With DFT-r2SCAN, we obtain for Sn3SeTe2 (P-3m1) (on the lattice of Ge3SeTe2) (remark: without LO-TO splitting) a top zone-centre optical mode of 171 cm-1.
With rev-vdW-DF2, we obtain for Zr₃N₂ (R3̄m, no. 166) ([11̄00] axis strained uniaxially by -2.4%) an electronic density of states near the Fermi level (within about 0.2 eV) of 0.477 states/eV per atom.
With r2SCAN+SOC, we obtain for Ta₂WCu (Fm3̄m, no. 225) an electronic density of states near the Fermi level (within about 0.2 eV) of 0.795 states/eV per atom.
With PET-OMat-S (machine-learned potential), we obtain for TaRu₅ (Cmmm, no. 65) a lowest zone-centre optic mode frequency (negative when imaginary) of 90.42 cm-1.
Calculations on HfTi₂SnC₄ (P3m1, no. 156) with GLLB-SC (remark: doubtful) yield an average electron effective mass of 1.09 m_e.
With GAM, we obtain for GaAl₃P₂Sb₂ (R3m, no. 160) an elastic stiffness c44 of 33.24 GPa, a VRH Poisson's ratio of 0.235, an empirically estimated Vickers hardness of 5.470 GPa, a polycrystalline longitudinal sound velocity of 5.305 km s⁻¹, a speed of sound (shear waves, polycrystal) of 3.124 km s⁻¹ and a Debye temperature (elastic) of 350.2 K.
With DFT-PBEsol, we obtain for CaLa₂Ga (P4mm, no. 99) a Debye temperature (elastic) of 193.8 K.
Calculations on CdB₂O₄ (Cccm, no. 66) ([100] axis strained uniaxially by -0.8%) with LMBJ yield a calculated direct band gap of 6.042 eV.
With DFT-r2SCAN, we obtain for 3C-AlN ([111] axis strained uniaxially by -0.75%) (remark: without LO-TO splitting) a top zone-centre optical mode of 678 cm-1. Experimentally, AlN (F-43m) has a highest zone-centre phonon of 646 cm⁻¹ (film, infrared spectroscopic ellipsometry).
With DFT-r2SCAN, we obtain for Rh₂Al₃ (P3̄m1, no. 164) a cell volume per atom of 15.3 A^3/atom.
Calculations on NaLaHfO₄ (P4/nmm, no. 129) (constrained to the NaLaTiO₄ lattice) with DFT-PBEsol (remark: without LO-TO splitting) yield a top zone-centre optical mode of 870 cm-1.
Calculations on SrMgAg5 (I-4m2) with DFT (LDA) (remark: doubtful) yield an electronic density of states near the Fermi level (within about 0.2 eV) of 0.406 states/eV per atom.
Calculations on Pb₃Zn₂Se₂Te₃ (R3m, no. 160) with DFT-PBEsol yield a ΔHf of -0.28 eV atom⁻¹.
Calculations on FeAs₂ (Pnnm, no. 58) (under an applied pressure of 8 GPa) with TM yield a cell volume per atom of 14.0 A^3/atom. As measured, FeAs2 (Pnnm) at ambient pressure has a volume of 15.19 Å³/atom (diffraction).
Calculations on In₃PAsN (Imm2, no. 44) with optB88-vdW yield a cell volume per atom of 23.9 A^3/atom.
Calculations on PtGe2 (Pnnm) (+1% biaxial strain in the (001) plane) with PET-OMAD-S (machine-learned potential) yield a lowest zone-centre optic mode frequency (negative when imaginary) of 68.77 cm-1.
Calculations on SrCa₃Cu (Pm3̄m, no. 221) with BEEF-vdW yield a ΔHf of -0.04 eV atom⁻¹.
Calculations on MgV₂S₄ (C2/m, no. 12) (constrained to the MgV₂Se₄ lattice) with HISS yield a highest spin magnetic moment among all atomic sites of 1.873 μ_B.
Calculations on InAlP₂ (I4̄2d, no. 122) ((001) biaxial strain, ε∥ = +3%, ε⊥ = 0) with DFT-PBEsol (remark: without LO-TO splitting) yield a top zone-centre optical mode of 399 cm-1.
With HSE03, we obtain for KNa₂TlBr₃Cl (Pm, no. 6) a bulk elastic modulus of 18 GPa.
Calculations on Rb₂InBiI₆ (R3, no. 146) (under an applied pressure of 4 GPa) with DFT-PBEsol yield a lowest zone-centre optic mode frequency (negative when imaginary) of 20.52 cm-1.
With SCAN+rVV10, we obtain for CaGeSe₂ (Pm, no. 6) a ΔHf of -1.24 eV atom⁻¹.
Calculations on 27R-SiC (R3m) (+3% uniaxial strain along [1-100]) with DFT-HSE06 yield a cell parameter a of 3.138 Å, a unit cell dimension c of 67.71 Å, a density of 3.169 g/cc, an average nearest-neighbor distance ⟨dNN⟩ of 1.889 Å, a minimum first-shell coordination distance d_min of Si of 1.887 Å and a longest Si–neighbour distance in the first coordination sphere of 1.917 Å. Experiment gives unstrained SiC (27R, R3m) a = 3.08, c = 68 Å and a density of 3.21 g/cm³.
Calculations on GaNbO₄ (F4̄3m, no. 216) (+1.5% uniaxial deformation along [110], cell otherwise fixed) with DFT-PBEsol yield a lowest zone-centre optic mode frequency (negative when imaginary) of 65.86 cm-1, an ε∞ (isotropic average) of 2.465 and a n_avg (long-wavelength limit, mean over directions) of 1.570.
With DFT-HSE06, we obtain for MgScTi (P3m1) a cell volume per atom of 21.4 A^3/atom.
Calculations on K₂MgH₃F (Immm, no. 71) (under an applied pressure of 1.5 GPa) with DFT-r2SCAN yield a cell parameter a of 3.914 Å, a cell parameter along the b axis of 4.019 Å, a unit cell dimension c of 13.17 Å, a density of 1.996 g/cc, an average nearest-neighbor distance ⟨dNN⟩ of 2.183 Å and a minimum first-shell coordination distance d_min of F of 2.009 Å.
Calculations on V₂O₅ (P1̄, no. 2) (under an applied pressure of 12 GPa) with HISS yield an ω_max(Γ) of the simulation cell of 1100 cm-1.
With DFT-PBEsol, we obtain for Sr₂Sb₂O₂S₃ (C2/m, no. 12) an average electron effective mass of 0.36 m_e.
Calculations on chalcopyrite CuInSe₂ with DFT-PBEsol yield a cell volume per atom of 24.1 A^3/atom. In the lab, it shows a volume of 24.24 Å³/atom (diffraction).
With DFT-r2SCAN, we obtain for Mg₃ZnO₄ (Pm3̄m, no. 221) (+2% equibiaxial strain in (001)) a density of 4.362 g/cc, an average nearest-neighbor distance ⟨dNN⟩ of 2.080 Å, a minimum first-shell coordination distance d_min of O of 2.080 Å, a longest O–neighbour distance in the first coordination sphere of 2.151 Å and an out-of-plane strain normal to (001) of -1.396 %.
Calculations on HfSeS (P2/m) with rVV10 yield a cell volume per atom of 24.3 A^3/atom.
Calculations on Ba₃PtO₄ (I4/mmm, no. 139) with SOGGA11 yield an elastic stiffness c44 of -89.97 GPa.